Crystal & Space group & System & Functional & Remark & Result & expt. \\
\hline
Ge3Sb2Se2Te4 & #160 & - & HSE12s & - & calculated minimum direct band gap 0.330 eV & - \\
Pt2IrAg & Pmmm & - & MACE-MPA-0 (machine-learned potential) & - & volume 15.7 Å^3/atom & - \\
HfWGa4 & #216 & - & DFT (PBEsol) & - & compression modulus 141 GPa & - \\
zinc-blende ZnS & - & +2.25% shear strain between [110] and [001] & SevenNet-0+D3(BJ) (machine-learned potential) & - & E_strained − E_unstrained 1.304 meV per atom; τ 0.955 GPa & - \\
PbHfO3 & C2/m & - & HISS & - & volume 15.1 Å^3/atom & PbHfO3 (Pbam): volume = 14.10 Å³/atom (100 K, diffraction) \\
ZnO & #108 & -4.5% biaxial strain in the (110) plane & DD-r2SCANH & - & calculated E_gap 3.35 eV & unstrained ZnO (phase not stated): band gap = 3.44 eV (direct, extrapolated to 0 K) \\
epsilon-Bi2O3 & #56 & -3% biaxial strain in the (100) plane & r2SCAN meta-GGA & without LO-TO splitting & highest phonon wavenumber at q = 0 (without LO–TO splitting) 620 cm^-1 & - \\
CaNa2SiSTe3 & Cm & - & GW (G0W0@r2SCAN) & - & calculated E_gap 2.40 eV & - \\
SrMg2Cu2 & Fmmm & - & DFT (PBEsol) & - & near-Fermi-level density of states (DOS, window half-width ≈ 0.4 eV) 0.533 states/eV per atom; maximum zone-centre phonon frequency ω_max of the modelled cell 269.0 cm^-1 & - \\
LiZrSe2 & #164 & - & HSEsol & - & volume 19.4 Å^3/atom & - \\
Cs2SnH6 & #164 & - & HSE06 hybrid DFT & - & θ_D^el 183.0 K & - \\
MgCd2STe2 & Cm & - & r2SCAN meta-GGA & - & cell parameter a 14.71 Å; b-axis lattice constant 4.459 Å; unit cell dimension c 6.245 Å; density ρ 4.792 g/cm3; average nearest-neighbor distance 2.603 Å; β (conventional cell) 114.9 deg & - \\
Cs2TlCl5 & I4mm & - & DD-r2SCANH & - & calculated minimum direct band gap 5.306 eV & - \\
CoAsS4 & C2/m & - & HSE06 hybrid DFT & - & electron effective mass m* 1.06 mₑ & - \\
Tm2In & #194 & - & HSE06 hybrid DFT & - & near-Fermi-level density of states (DOS, window half-width ≈ 0.4 eV) 0.502 states/eV per atom; spin polarization near E_F -48.65 %; highest spin moment of any atom 1.980 μ_B & - \\
ZrRhNiCu & Pmmm & - & DFT (PBEsol) & without LO-TO splitting & highest phonon wavenumber at q = 0 (without LO–TO splitting) 243 cm^-1 & - \\